Calculated properties

VSb2O5 in Pnma | HSE06 | calculated smallest valence-to-conduction band separation at the same k-point: 3.68 eV | calculated band gap including spin-orbit coupling: 3.61 eV
Ba3 Br8 Rb2 in No. 12 | HSE06 | calculated smallest valence-to-conduction band separation at the same k-point: 5.70 eV | calculated band gap including spin-orbit coupling: 5.59 eV
C8H12O4S in P21 | HSE06 | calculated smallest valence-to-conduction band separation at the same k-point: 5.34 eV | calculated band gap including spin-orbit coupling: 5.29 eV
Gd1 P1 S3 Se1 in No. 2 | HSE06 | calculated smallest valence-to-conduction band separation at the same k-point: 2.94 eV
Na2 Np2 Pa1 Se6 in No. 12 | HSE06 | calculated smallest valence-to-conduction band separation at the same k-point: 2.05 eV
K3 Li1 Se2 in No. 72 | HSE06 | calculated smallest valence-to-conduction band separation at the same k-point: 2.97 eV | calculated band gap including spin-orbit coupling: 2.89 eV
Ag1 Cl2 F2 K2 in No. 64 | r²SCAN | calculated smallest valence-to-conduction band separation at the same k-point: 0.66 eV
Fe1 O6 Sc2 Ti1 in No. 1 | HSE06 | calculated smallest valence-to-conduction band separation at the same k-point: 2.63 eV
Ba1 O6 Pu1 Sc1 in No. 163 | HSE06 | calculated smallest valence-to-conduction band separation at the same k-point: 3.16 eV
Ba1 Cr1 O4 in No. 63 | HSE06 | calculated smallest valence-to-conduction band separation at the same k-point: 4.07 eV | calculated band gap including spin-orbit coupling: 4.07 eV; vs measured: Ba1 Cr1 O4 (Pnma): band gap = 2.63 eV (powder, UV-visible diffuse reflectance)
Mg1 Se2 Zn1 in No. 31 | HSE06 | calculated smallest valence-to-conduction band separation at the same k-point: 2.98 eV | calculated band gap including spin-orbit coupling: 2.86 eV | calculated direct gap E_g,dir with spin-orbit coupling included: 2.86 eV
CuAsO4 in C2/m | HSE06 | calculated smallest valence-to-conduction band separation at the same k-point: 2.49 eV | calculated band gap including spin-orbit coupling: 2.24 eV
C12H5Cl5 in P-1 | HSE06 | calculated smallest valence-to-conduction band separation at the same k-point: 4.47 eV | calculated band gap including spin-orbit coupling: 4.36 eV
Sr2EuOsO6 in P21/c | HSE06 | calculated smallest valence-to-conduction band separation at the same k-point: 2.10 eV
Ba2 Cr1 N3 in No. 63 | HSE06 | calculated smallest valence-to-conduction band separation at the same k-point: 1.30 eV
Eu1 F3 Rb1 in No. 167 | HSE06 | calculated smallest valence-to-conduction band separation at the same k-point: 1.65 eV